Task: estimate the r2SCAN+rVV10 result for Tl3BaCl5 (I4/mmm).
Answer: mean atomic volume 29.3 Å3/atom

Task: estimate the r2SCAN+rVV10 result for AgSnBr3 (R3c).
Answer: mean atomic volume 31.1 Å3/atom

Q: What does HSEsol give for TlAcTe2 (R-3m)?
A: The mean atomic volume is 39.0 Å3/atom.

Q: What does PBE give for LiBe2AlS4 (Pmn21)?
A: The mean atomic volume is 17.0 Å3/atom.

Task: estimate the r2SCAN+rVV10 result for TaMoTe2Se2 (P-3m1).
Answer: mean atomic volume 23.9 Å3/atom

Q: What does r2SCAN+U give for Rb2VF6 (C2/m)?
A: The mean atomic volume is 15.8 Å3/atom.

Q: What does HSE06 give for LaWN3 (Pna21)?
A: The mean atomic volume is 12.8 Å3/atom.

Task: estimate the r²SCAN result for Gd3Au4Ge4 (Immm).
Answer: mean atomic volume 20.4 Å3/atom

Q: What does r2SCAN+rVV10 give for cinnabar (HgS) (P3221)?
A: The mean atomic volume is 23.8 Å3/atom.
Experiment gives it a volume of 23.55 Å³/atom (diffraction).

Q: What does r²SCAN give for SrInCrO4 (Pnma)?
A: The mean atomic volume is 12.1 Å3/atom.

Q: What does r²SCAN give for BaPd2P4 (I4/mmm)?
A: The mean atomic volume is 20.0 Å3/atom.

Q: What does r²SCAN give for TiBeP (Pnma)?
A: The mean atomic volume is 11.9 Å3/atom.

Task: estimate the BEEF-vdW result for CaMgZnN2 (P3m1).
Answer: mean atomic volume 13.1 Å3/atom

Q: What does r2SCAN+rVV10 give for LiSnCl3 (R3c)?
A: The mean atomic volume is 24.3 Å3/atom.

Q: What does r2SCAN+U give for Mo2ClF5 (I-4m2)?
A: The mean atomic volume is 22.5 Å3/atom.

Task: estimate the r²SCAN result for MnSnF6 (R-3).
Answer: mean atomic volume 14.4 Å3/atom
Experiment gives it a volume of 14.93 Å³/atom (diffraction).

Task: estimate the r2SCAN+rVV10 result for K2NbVN4 (Pmma).
Answer: mean atomic volume 15.6 Å3/atom

Q: What does r2SCAN+rVV10 give for Hg2SnSe4 (Pc)?
A: The mean atomic volume is 28.2 Å3/atom.
In experiments on Hg2SnSe4 (I-4), the volume is 27.55 Å³/atom (diffraction).

Q: What does r²SCAN give for Fe4IrP (P-3m1)?
A: The mean atomic volume is 12.0 Å3/atom.

Task: estimate the r²SCAN result for Cr3IrO8 (Cmmm).
Answer: mean atomic volume 9.8 Å3/atom

Task: estimate the r²SCAN result for CuAl (P63/mmc).
Answer: mean atomic volume 15.5 Å3/atom
Experimentally, CuAl (C2/m) has a volume of 14.03 Å³/atom (diffraction).

Task: estimate the r2SCAN+U result for FeNbI6 (Cm).
Answer: mean atomic volume 38.8 Å3/atom

Task: estimate the r2SCAN+rVV10 result for Tl2CdSnTe4 (I-42m).
Answer: mean atomic volume 32.8 Å3/atom
Experimentally, it has a volume of 32.02 Å³/atom (175 K, diffraction).

Task: estimate the r2SCAN+U result for Th3UO8 (R-3m).
Answer: mean atomic volume 14.4 Å3/atom

Q: What does PBE give for CaFeO3 (Pnma)?
A: The mean atomic volume is 10.7 Å3/atom.

Task: estimate the r²SCAN result for SrGeOsO5 (C2/c).
Answer: mean atomic volume 13.0 Å3/atom

Task: estimate the r2SCAN+U result for Li3MnF7 (R3m).
Answer: mean atomic volume 12.5 Å3/atom

Task: estimate the r2SCAN+rVV10 result for antifluorite Na2Te.
Answer: mean atomic volume 31.6 Å3/atom
Experiment gives it a volume of 32.42 Å³/atom (diffraction).

Q: What does r²SCAN give for NiAuAl3 (P3m1)?
A: The mean atomic volume is 15.3 Å3/atom.

Task: estimate the r²SCAN result for CoIrGe2 (Pmn21).
Answer: mean atomic volume 14.4 Å3/atom

Q: What does r²SCAN give for KBr2Cl (P213)?
A: The mean atomic volume is 32.9 Å3/atom.

Task: estimate the PBE result for AgLuS2 (R-3m).
Answer: mean atomic volume 25.9 Å3/atom